Simulation summary

rhombohedral ErCsS2 (R-3m) by PBEsol+SOC -> net spin moment 0.71 Bohr magnetons per atom
Fe5SiAs (P4/mmm) by GGA-PBEsol -> net spin moment 1.27 Bohr magnetons per atom
cubic Cu2ZrY (Fm-3m) by HSE (remark: doubtful) -> net spin moment 0.37 Bohr magnetons per atom
tetragonal AuMn (P4/mmm) by rMS-RPBEl -> net spin moment 0.00 Bohr magnetons per atom
orthorhombic Al2MnY (Cmcm) by GGA-PBEsol -> net spin moment 0.61 Bohr magnetons per atom
hexagonal Pt5Pr (P6/mmm) by GGA-PBEsol -> net spin moment 0.32 Bohr magnetons per atom
trigonal AgCu2Ru3 (P3m1) by r²SCAN -> net spin moment 0.21 Bohr magnetons per atom
tetragonal GaAlRh3Fe (I4/mmm) by PBEsol+SOC -> net spin moment 0.69 Bohr magnetons per atom
orthorhombic MnCrTa (Imma) by WC -> net spin moment 0.34 Bohr magnetons per atom
rhombohedral gadolinium oxyfluoride by HSE -> net spin moment 2.33 Bohr magnetons per atom
tetragonal ZnNi3 (P4/mmm) by SCAN+rVV10 -> net spin moment 0.40 Bohr magnetons per atom
rhombohedral Zn4Fe2Mn (R-3m) by DFT-LDA -> net spin moment 0.85 Bohr magnetons per atom
Ce6IrO12 (R-3) by r²SCAN -> net spin moment 0.16 Bohr magnetons per atom
monoclinic BiEu2Na3S6 (C2/m) by r2SCAN+SOC -> net spin moment 1.00 Bohr magnetons per atom
paramontroseite vanadium dioxide (Pnma), (010)-plane biaxial strain: +2.4% by HSE -> net spin moment 0.33 Bohr magnetons per atom
cubic BaFeO3 (Pm-3m) by rVV10+U -> net spin moment 0.82 Bohr magnetons per atom; vs experiment: saturation moment per atom 0.7 μB (cubic perovskite, powder, in a saturating field, magnetisation)